DFT results

Compound, Symmetry, Case, Theory, Remark, Result, measured
Fe2PtPdNi4, No. 25, -, rMS-RPBEl, -, electronic DOS in a window of about ±0.2 eV centered on the Fermi energy 0.661 states/eV per atom; spin polarization around the Fermi energy -54.62 %; max. atomic spin moment ms 3.227 Bohr magnetons, -
B8 AlP, -, -1.5% biaxial strain in the (11-20) plane, DFT (PBEsol), -, electronic DOS in a window of about ±0.2 eV centered on the Fermi energy 0.159 states/eV per atom; average vF 6.141 10⁵ m/s; strain energy Es 4.687 meV/atom; mean in-plane stress (negative in compression) -3.114 GPa, -
L21 TiFe2Ga, -, -0.75% biaxial strain in the (001) plane, DFT (PBEsol), "doubtful: the cells may differ in a second way, such as a distortion that only some of them made, so their differences needn't come from the stated change", electronic DOS in a window of about ±0.2 eV centered on the Fermi energy 0.859 states/eV per atom, -
MnAl6Si2, No. 189, -, OFR2, -, electronic DOS in a window of about ±0.2 eV centered on the Fermi energy 0.302 states/eV per atom, -
Hf2Al2C3, C2/m, -, DFT (r2SCAN), -, electronic DOS in a window of about ±0.2 eV centered on the Fermi energy 0.250 states/eV per atom, -
SnTiSe2Te2, P3m1, at 1.5 GPa, rMS-RPBEl, -, electronic DOS in a window of about ±0.2 eV centered on the Fermi energy 0.299 states/eV per atom, -
PdAu3Sn6, No. 156, -, r2SCAN-L, -, electronic DOS in a window of about ±0.2 eV centered on the Fermi energy 0.410 states/eV per atom, -
Eu2In6Cd, P-3m1, -, DFT (PBEsol), -, electronic DOS in a window of about ±0.2 eV centered on the Fermi energy 1.132 states/eV per atom; spin polarization around the Fermi energy 60.53 %; Voigt–Reuss–Hill shear modulus 16.46 GPa; E_Hill 44.37 GPa; elastic constant C11 72.53 GPa; elastic constant C12 36.14 GPa, -
CdHgSe2, No. 123, -, DFT (PBEsol), -, electronic DOS in a window of about ±0.2 eV centered on the Fermi energy 0.341 states/eV per atom; average vF 6.161 10⁵ m/s; Voigt–Reuss–Hill shear modulus 26.83 GPa; E_Hill 71.57 GPa; elastic constant C11 105.5 GPa; elastic constant C12 59.53 GPa, -
L10 CoPt, P4/mmm, -, PBEsol+SOC, -, electronic DOS in a window of about ±0.2 eV centered on the Fermi energy 1.134 states/eV per atom; max. atomic spin moment ms 1.768 Bohr magnetons; largest orbital moment magnitude on any atom 0.090 Bohr magnetons, "ordered moment 1.7 μB (for Co, on a powder)"
Nb7Mo, No. 123, -, vdW-DF-C09, -, electronic DOS in a window of about ±0.2 eV centered on the Fermi energy 1.281 states/eV per atom, -
RuPt, No. 123, -, vdW-DF-C09, -, electronic DOS in a window of about ±0.2 eV centered on the Fermi energy 1.363 states/eV per atom; average vF 4.771 10⁵ m/s, -
Ti3TaTl2C2, No. 156, at 6 GPa, optB86b-vdW, -, electronic DOS in a window of about ±0.2 eV centered on the Fermi energy 0.366 states/eV per atom, -
TiNiAl4, No. 22, -, vdW-DF, -, electronic DOS in a window of about ±0.2 eV centered on the Fermi energy 0.781 states/eV per atom, -
RuB, No. 71, -, DFT-LDA, -, electronic DOS in a window of about ±0.2 eV centered on the Fermi energy 0.310 states/eV per atom; average vF 6.161 10⁵ m/s, -
AuCuIn2Bi4, No. 156, -0.5% biaxial strain in the (0001) plane, DFT-LDA, -, electronic DOS in a window of about ±0.2 eV centered on the Fermi energy 0.481 states/eV per atom, -